Computed values

Mg4As2Se (space group P4/mmm)
functional: PET-OMat-S (machine-learned potential)
volume: 23.3 Å3/atom

BaGa2As2 (space group P21/c), -3% biaxial strain in the (010) plane
functional: PBEsol
volume: 24.4 Å3/atom
lab value: unstrained BaGa2As2 (P21/c): volume 25.62 Å³/atom (200 K, diffraction)

beta-cristobalite silicon(IV) oxide (space group Fd-3m)
functional: PBEsol
volume: 17.1 Å3/atom
lab value: volume 15.04 Å³/atom (diffraction)

ScInN2 (space group Pmmn)
functional: MS2
volume: 12.0 Å3/atom